{"compound": "Th2As2O", "space_group": "P21/c", "method": "r²SCAN", "modulus of elasticity in shear [GPa]": 40, "modulus of elasticity [GPa]": 106}
{"compound": "Li4HgP2", "space_group": "R3m", "method": "r²SCAN", "modulus of elasticity in shear [GPa]": 35, "modulus of elasticity [GPa]": 84}
{"compound": "B3 H4 N3 Si1", "space_group": "C2, #5", "method": "r2SCAN+rVV10", "modulus of elasticity in shear [GPa]": 43, "modulus of elasticity [GPa]": 107}
{"compound": "ordered Cd0.5Zn0.5CO3", "space_group": "R-3, #148", "method": "r²SCAN", "modulus of elasticity in shear [GPa]": 45.9, "modulus of elasticity [GPa]": 122}
{"compound": "Br2 Cs1 F1", "space_group": "P4/mmm, #123", "method": "r2SCAN+rVV10", "modulus of elasticity in shear [GPa]": 7, "modulus of elasticity [GPa]": 18.9}
{"compound": "F2 H1 Li1", "space_group": "R-3m, #166", "method": "r²SCAN", "modulus of elasticity in shear [GPa]": 19, "modulus of elasticity [GPa]": 50}
{"compound": "double perovskite Ca2ScSbO6", "method": "r²SCAN", "modulus of elasticity in shear [GPa]": 95, "modulus of elasticity [GPa]": 239}
{"compound": "S1 Se1 Si1", "space_group": "Pna2_1, #33", "method": "r2SCAN+rVV10", "modulus of elasticity in shear [GPa]": 22.5, "modulus of elasticity [GPa]": 53.7}
{"compound": "Po3 Sn4 Te1", "space_group": "Pm-3m, #221", "method": "r²SCAN", "modulus of elasticity in shear [GPa]": 28, "modulus of elasticity [GPa]": 70}
{"compound": "Al2 Ba1 I6 Se1", "space_group": "P1, #1", "method": "r2SCAN+rVV10", "modulus of elasticity in shear [GPa]": 5, "modulus of elasticity [GPa]": 12.5}
{"compound": "Hg1 O3 Zr1", "space_group": "R-3c, #167", "method": "r²SCAN", "modulus of elasticity in shear [GPa]": 69.5, "modulus of elasticity [GPa]": 185}
{"compound": "Ba1 Br4 Li2", "space_group": "I-42m, #121", "method": "r2SCAN+rVV10", "modulus of elasticity in shear [GPa]": 11.5, "modulus of elasticity [GPa]": 29.5}
{"compound": "Ag5 Yb1", "space_group": "F-43m, #216", "method": "r²SCAN", "modulus of elasticity in shear [GPa]": 26, "modulus of elasticity [GPa]": 70.6}
{"compound": "S4 Ti1 Tl4", "space_group": "P-1, #2", "method": "r2SCAN+rVV10", "modulus of elasticity in shear [GPa]": 8.1, "modulus of elasticity [GPa]": 21.6}
{"compound": "I1 La1 O4", "space_group": "C222_1, #20", "method": "r2SCAN+rVV10", "modulus of elasticity in shear [GPa]": 29.5, "modulus of elasticity [GPa]": 75.5}
{"compound": "Au2 O4 Zn1", "space_group": "Fddd, #70", "method": "r²SCAN", "modulus of elasticity in shear [GPa]": 27, "modulus of elasticity [GPa]": 74}
{"compound": "Ba6 Nb2 O18 Sn3 Zn1", "space_group": "I4/mmm, #139", "method": "r²SCAN", "modulus of elasticity in shear [GPa]": 89, "modulus of elasticity [GPa]": 222}
{"compound": "Cu1 N2 Re1", "space_group": "P6_3/mmc, #194", "method": "r²SCAN", "modulus of elasticity in shear [GPa]": 116, "modulus of elasticity [GPa]": 306}
{"compound": "Ga7 Nb2 Ni11", "space_group": "P-3m1, #164", "method": "r²SCAN", "modulus of elasticity in shear [GPa]": 55, "modulus of elasticity [GPa]": 150}
{"compound": "Ag1 La1 O6 Sn2", "space_group": "Pmn2_1, #31", "method": "r²SCAN", "modulus of elasticity in shear [GPa]": 73, "modulus of elasticity [GPa]": 192}
{"compound": "Be1 Cu2 F6", "space_group": "Pnma, #62", "method": "PBEsol", "modulus of elasticity in shear [GPa]": 17, "modulus of elasticity [GPa]": 42}
{"compound": "O3 Sc1 Y1", "space_group": "Pnma, #62", "method": "r²SCAN", "modulus of elasticity in shear [GPa]": 89, "modulus of elasticity [GPa]": 230}
{"compound": "inverse perovskite LiBaF3", "observed": "shear modulus 45.9 GPa (Voigt average of measured elastic constants)", "method": "r²SCAN", "modulus of elasticity in shear [GPa]": 49, "modulus of elasticity [GPa]": 123}
{"compound": "Ga1 Mg1 Rh2", "space_group": "Fm-3m, #225", "method": "PBEsol", "modulus of elasticity in shear [GPa]": 91, "modulus of elasticity [GPa]": 233}
{"compound": "Li1 O1 Rb1", "space_group": "P2_1/m, #11", "method": "r2SCAN+rVV10", "modulus of elasticity in shear [GPa]": 9, "modulus of elasticity [GPa]": 26}
{"compound": "Ag1 K3 Te2", "space_group": "Ibam, #72", "method": "r2SCAN+rVV10", "modulus of elasticity in shear [GPa]": 3.8, "modulus of elasticity [GPa]": 10.5}
{"compound": "rock salt PbPo", "method": "r2SCAN+rVV10", "modulus of elasticity in shear [GPa]": 25, "modulus of elasticity [GPa]": 63}
{"compound": "Ba1 C2 N2 O2", "space_group": "R-3, #148", "method": "r2SCAN+rVV10", "modulus of elasticity in shear [GPa]": 14.1, "modulus of elasticity [GPa]": 38.7}
{"compound": "GeF2", "space_group": "P212121", "method": "r²SCAN", "modulus of elasticity in shear [GPa]": 7, "modulus of elasticity [GPa]": 17}
{"compound": "B2 K3 O12 Ta3", "space_group": "P-62m, #189", "method": "r²SCAN", "modulus of elasticity in shear [GPa]": 65, "modulus of elasticity [GPa]": 172}
{"compound": "Ca1 In2 P2", "space_group": "P6_3/mmc, #194", "method": "r²SCAN", "modulus of elasticity in shear [GPa]": 40, "modulus of elasticity [GPa]": 98}
{"compound": "BaZn2S3", "space_group": "P-4m2", "method": "r²SCAN", "modulus of elasticity in shear [GPa]": 29.2, "modulus of elasticity [GPa]": 76.3}